Sc6S5 (C2/m, no. 12) | linear response in r2SCAN | dimensionless e-ph coupling constant 0.36
LuBiO3 (R3c, no. 161) | hybrid DFT (HSE06) | calculated electronic band gap 4.20 eV
Y4In3 (R-3, no. 148) | DFT (r2SCAN) | bulk modulus B 59 GPa
Cu2SiSe3 (Cc, no. 9) | r2SCANh | magnetization M 0.00 μ_B/atom
Pr5GeSi2 (I4/mcm, no. 140) | DFT (r2SCAN) | bulk modulus B 58 GPa
Cs2GeF6 (Fm-3m, no. 225) | DFT (r2SCAN) | volume 20.1 Å3/atom; vs expt.: volume = 20.18 Å³/atom (diffraction)
ZnInAsSe (R3m, no. 160) | derived from AMSET without the carriers' screening of phonons (r2SCAN's bands fitted to HSE06's, with spin-orbit coupling), and from the phonons' Boltzmann equation (r2SCAN+rVV10) | p-type zT_max at 600 K with κ_lat extrapolated from 300 K 0.119
AsPO5 (P2_12_12_1, no. 19) | the Bethe-Salpeter equation (on r2SCAN's bands) | S1 exciton binding energy (BSE) 0.940 eV | singlet–triplet energy gap ΔEST 269.9 meV | energy of the first non-dark singlet exciton relative to the lowest singlet 13 meV | first bright exciton energy above S1 600 meV
RbGe (I41/acd) | DFT (r2SCAN) | E_f -0.27 eV/atom
ordered AgIn0.5Al0.5Se2 (I-4, no. 82) | Boltzmann equation in r2SCAN | relative coherence contribution to the lattice thermal conductivity at 300 K (r2SCAN) 16.43 % | r2SCAN Boltzmann-transport lattice thermal conductivity anisotropy (highest/lowest direction) at 300 K 1.15 | lowest directional κL at 300 K (r2SCAN, phonon BTE) 0.59 W/mK | mean relative phonon linewidth at 300 K (r2SCAN) 5.3 % | orientation-averaged phonon thermal conductivity at 300 K from r²SCAN Boltzmann transport calculations 0.65 W/mK
CaPo (Fm-3m, no. 225) | DFT (r2SCAN) | volume 35.0 Å3/atom
Ti5VC3 (C2/m, no. 12), (001) surface plane | DFT (r2SCAN) | γ_surf 2.73 J/m²
Ca3Ag6In5 (Immm, no. 71), (123) surface plane | DFT (r2SCAN) | work function 3.84 eV
ScCu2 (I4/mmm) | DFT (r2SCAN) (remark: metallic, and in good metals electrons carry most of the heat) | κe (Wiedemann–Franz, 300 K) 58.00 W/mK | Debye-averaged speed of sound 2.93 km s⁻¹ | fastest elastic wave speed in any crystal direction 5.82 km s⁻¹ | speed of the slowest acoustic mode in its slowest direction 1.75 km s⁻¹ | Zac (polycrystalline) 33.2 MRayl | Cahill–Watson–Pohl κL,min at T = 300 K 0.87 W/mK
ScNi (Pm-3m, no. 221), (211) surface plane, spin polarization neglected | DFT (PBEsol) | work function 3.33 eV
Ni | DFT (r2SCAN) | D_calc 9.28 g/cm³ | decomposition energy ΔEd (compound minus competing phases) -1 meV atom⁻¹ | E_coh 4.63 eV/atom | Fermi-level density of states 1.17 per eV per atom; vs expt.: density = 8.8 g/cm³, cohesive energy = 4.46 eV per atom (heat of atomization)